First-principles data

cubic antiperovskite Sr₃SiO by r²SCAN+rVV10 => E_f -1.5 eV per atom
Re₂KCs₃N₆ [Aem2] by DFT-r2SCAN => mean atomic volume 23 Å^3/atom
24R-SiC [R3m] by DFT-r2SCAN => ρ 3.22 g/cm^3, formation energy ΔEcp relative to the most competing phases -300 meV/atom, cohesive energy per atom 6.44 eV per atom [measured: SiC (moissanite, P63mc): density 3.22 g/cm³ (single crystal); SiC (phase not stated): cohesive energy 6.374 eV per atom (enthalpy of atomization)]
Sn₃RhRu₂Pa₃ [P6̄2m] by r²SCAN, from the Fermi surface => direction-averaged plasma frequency 1.88 eV
RuFeP₈ [C2] by DFT-HSE06 => computed direct band gap 2.05 eV
VMg₄O₅ [R3̄m], temperature: 300 by r²SCAN+U => four-phonon scattering fraction for heat-carrying modes at 300 K from the Boltzmann transport equation with r2SCAN+U 9.4 %, Λ50 (r2SCAN+U phonon BTE, 300 K) 22.9 nm, Δκ_lat/κ_lat on full isotopic enrichment of every element (r2SCAN+U, 300 K) 9.6 %
Ru₂Si [Pnma], spin-orbit: if heavy by DFT-r2SCAN => electrical resistivity due to phonon scattering at 300 K in the direction of highest conductivity (r²SCAN plus any spin-orbit coupling correction) 26.26 μΩ·cm, ρ_max/ρ_min over directions (r2SCAN, SOC-corrected where applicable) 2.19, phonon-limited resistivity at 77 K from the Ziman formula (r2SCAN, including any spin-orbit correction) 5.24 μΩ·cm, (1/ρ)(dρ/dT) of the phonon-limited resistivity at 300 K in r2SCAN with any SOC correction 0.376 % per K, electron transport relaxation time τtr at 300 K (Drude model, r2SCAN, incl. any SOC correction) 9.4 fs, r2SCAN plasma energy including any spin-orbit correction 3.64 eV
Fe₂Mn₃N₃ [I4/mmm] by DFT-r2SCAN => largest atomic magnetic moment 3.32 μ_B, magnetic polarization J 0.00 T, unsigned degree of spin polarisation at EF 0.00 %, ferromagnetic stabilization energy relative to the lowest competing magnetic order -133 meV per magnetic atom
Ge₃Sb₄ [R3̄m] by DFT-r2SCAN => current spin polarisation (positive for majority spin) 0.00 %, smallest principal plasma frequency 5.74 eV, maximum directional plasma frequency ωp,max 6.05 eV, product of bulk resistivity and electron mean free path 14.3 10⁻¹⁶ Ω m², resistivity times electron mean free path along the axis where the product is smallest 13.8 10⁻¹⁶ Ω m², resistivity scaling figure of merit ρ0 × λ (worst axis) 15.5 10⁻¹⁶ Ω m²
HgBaKAs [F4̄3m] by r²SCAN+rVV10 => E_f -0.8 eV per atom
CaCoB4 [Cmmm] by DFT (LDA) => computed electronic band gap 0.0 eV
Sc₅SiSe₄ [I4/m] by linear response in r²SCAN => r2SCAN e-ph coupling parameter λ (incl. SOC correction, if any) 0.34
AlTi4Si2N8 [R3m] by DFT-r2SCAN => E_f -1.6 eV per atom
tungsten dioxide [P2₁] by DFT-HSE06 => mean atomic volume 11 Å^3/atom [measured: WO2 (P21/c): volume 11.09 Å³/atom (diffraction)]
TaTiSr₂O₆ [Fm3̄m] by DFT-r2SCAN => E_f -3.3 eV per atom
bismuth triborate [Pna2₁] by DFT-HSE06 => computed direct band gap 5.10 eV